Mn3IrSi (P213): theory against experiment

Debye temperature
- experiment: 450 K (polycrystal, calorimetric, low-temperature heat capacity)
- calculated, DFT-r2SCAN: 406 K

Lattice constant a
- experiment: 6.497 Å (X-ray powder diffraction)
- experiment: 6.5 Å
- experiment: 6.504 Å (300 K, powder neutron diffraction)
- calculated, DFT-PBEsol: 6.253 Å